First-principles data

We ran MACE-MPA-0 (machine-learned potential) on TaScBa2O6 [Pmm2] (remark: without LO-TO splitting) and found that its highest phonon wavenumber at q = 0 (without LO–TO splitting) is 734 cm-1.

When GaAlNP [P3m1] is calculated with PET-OMat-S (machine-learned potential) (remark: without LO-TO splitting), the highest phonon wavenumber at q = 0 (without LO–TO splitting) is 644 cm-1.

When GaInCu2O4 [P2/m] (-3% strain along [100], no Poisson relaxation) is calculated with DFT-LDA (remark: without LO-TO splitting), the highest phonon wavenumber at q = 0 (without LO–TO splitting) is 729 cm-1.

We ran SevenNet-l3i5 (machine-learned potential) on InAlAsSb [R3m] (remark: without LO-TO splitting) and found that its highest phonon wavenumber at q = 0 (without LO–TO splitting) is 276 cm-1.

We ran GGA-PBEsol on Na2RbBiI6 [Fm-3m] (remark: without LO-TO splitting) and found that its highest phonon wavenumber at q = 0 (without LO–TO splitting) is 129 cm-1.

When wurtzite LiF [P63mc] is calculated with vdW-DF-cx (remark: without LO-TO splitting), the highest phonon wavenumber at q = 0 (without LO–TO splitting) is 508 cm-1. As measured, LiF (Fm-3m) has a highest zone-centre phonon of 305.2 cm⁻¹.

We ran PET-MAD-S 1.6 (machine-learned potential) on ScAl3N4 [Pmm2] (remark: without LO-TO splitting) and found that its highest phonon wavenumber at q = 0 (without LO–TO splitting) is 768 cm-1.

We ran GGA-PBEsol on Na4SSe [P4/mmm] ((001) plane strained biaxially by -1%) (remark: without LO-TO splitting) and found that its highest phonon wavenumber at q = 0 (without LO–TO splitting) is 241 cm-1.

When GeBiSbTe4 [I-4m2] is calculated with PET-MAD-S 1.6 (machine-learned potential) (remark: without LO-TO splitting), the highest phonon wavenumber at q = 0 (without LO–TO splitting) is 112 cm-1.

We ran GGA-PBEsol on AuCuI2 [R3m] (remark: without LO-TO splitting) and found that its highest phonon wavenumber at q = 0 (without LO–TO splitting) is 151 cm-1.

We ran GGA-PBEsol on AlGaBN3 [P3m1] (remark: without LO-TO splitting) and found that its highest phonon wavenumber at q = 0 (without LO–TO splitting) is 1078 cm-1.

When SiGe [P21/m] is calculated with GGA-PBE (remark: without LO-TO splitting), the highest phonon wavenumber at q = 0 (without LO–TO splitting) is 475 cm-1. Experiment gives Si0.5Ge0.5 (diamond-type random alloy, Fd-3m) a highest zone-centre phonon of 490 cm⁻¹ (film, 300 K, Raman scattering).

We ran MACE-MPA-0 (machine-learned potential) on Al3InPd2 [Fmm2] (remark: without LO-TO splitting) and found that its highest phonon wavenumber at q = 0 (without LO–TO splitting) is 265 cm-1.

We ran MACE-MPA-0 (machine-learned potential) on Ni3Pd2Co3 [Pm] (remark: without LO-TO splitting) and found that its highest phonon wavenumber at q = 0 (without LO–TO splitting) is 259 cm-1.

We ran PET-OMAD-S (machine-learned potential) on CuAu-ordered Ga2PAs [P-4m2] (remark: without LO-TO splitting) and found that its highest phonon wavenumber at q = 0 (without LO–TO splitting) is 340 cm-1.

We ran DFT-LDA on Al2InNAs2 [I-4m2] (remark: without LO-TO splitting) and found that its highest phonon wavenumber at q = 0 (without LO–TO splitting) is 442 cm-1.

We ran MACE-MPA-0 (machine-learned potential) on In2Sc2YN5 [Imm2] (remark: without LO-TO splitting) and found that its highest phonon wavenumber at q = 0 (without LO–TO splitting) is 560 cm-1.

We ran SevenNet-l3i5 (machine-learned potential) on TaNbC2 [P-6m2] (-0.8% biaxial strain in the (0001) plane) (remark: without LO-TO splitting) and found that its highest phonon wavenumber at q = 0 (without LO–TO splitting) is 657 cm-1.

When YCsO2 [P4mm] is calculated with MACE-MPA-0 (machine-learned potential) (remark: without LO-TO splitting), the highest phonon wavenumber at q = 0 (without LO–TO splitting) is 356 cm-1.

When In2Cu3Li [P6_3/mmc] is calculated with MACE-MPA-0 (machine-learned potential) (remark: without LO-TO splitting), the highest phonon wavenumber at q = 0 (without LO–TO splitting) is 264 cm-1.

We ran GGA-PBEsol on Sn2KRbO3 [R-3m] ((0001) plane strained biaxially by +0.5%) (remark: without LO-TO splitting) and found that its highest phonon wavenumber at q = 0 (without LO–TO splitting) is 670 cm-1.

When PtHfS4 [P2/m] ((100) plane strained biaxially by -1.2%) is calculated with PBE+D3(BJ) (remark: without LO-TO splitting), the highest phonon wavenumber at q = 0 (without LO–TO splitting) is 351 cm-1.

When Ga4TeSe3 [P3m1] (-2.4% uniaxial deformation along [11-20]) is calculated with PBE+D3(BJ) (remark: without LO-TO splitting), the highest phonon wavenumber at q = 0 (without LO–TO splitting) is 305 cm-1.

We ran GGA-PBE on AlBN2 [P3m1] (remark: without LO-TO splitting) and found that its highest phonon wavenumber at q = 0 (without LO–TO splitting) is 1004 cm-1.

We ran SCAN on CsCl-type CoSi [Pm-3m] (remark: without LO-TO splitting) and found that its highest phonon wavenumber at q = 0 (without LO–TO splitting) is 262 cm-1. Experiment gives CoSi (P213) a highest zone-centre phonon of 420 cm⁻¹ (single crystal, infrared reflectivity).

When zincite (zinc(II) oxide) is calculated with GGA-PBE (remark: without LO-TO splitting), the highest phonon wavenumber at q = 0 (without LO–TO splitting) is 509 cm-1. In experiments on it, the highest zone-centre phonon is 551.7 cm⁻¹ (single crystal, 10 K, inelastic neutron scattering).

When Al2AsSb [R3m] (-1% uniaxial strain along [11-20]) is calculated with GGA-PBEsol (remark: without LO-TO splitting), the highest phonon wavenumber at q = 0 (without LO–TO splitting) is 357 cm-1.

When Co4AlTa [F-43m] is calculated with MACE-MPA-0 (machine-learned potential) (remark: without LO-TO splitting), the highest phonon wavenumber at q = 0 (without LO–TO splitting) is 364 cm-1.

When ferroelectric lithium tantalate is calculated with r²SCAN (remark: without LO-TO splitting), the highest phonon wavenumber at q = 0 (without LO–TO splitting) is 917 cm-1.

When TiSiC2 [P6_3mc] is calculated with PET-OMAD-S (machine-learned potential) (remark: without LO-TO splitting), the highest phonon wavenumber at q = 0 (without LO–TO splitting) is 784 cm-1.

We ran EAM (force field) on Al5CuTaW [P4/mmm] (remark: without LO-TO splitting) and found that its highest phonon wavenumber at q = 0 (without LO–TO splitting) is 302 cm-1.

We ran r2SCAN+rVV10 on indium oxyfluoride [Fddd] (remark: without LO-TO splitting) and found that its highest phonon wavenumber at q = 0 (without LO–TO splitting) is 620 cm-1.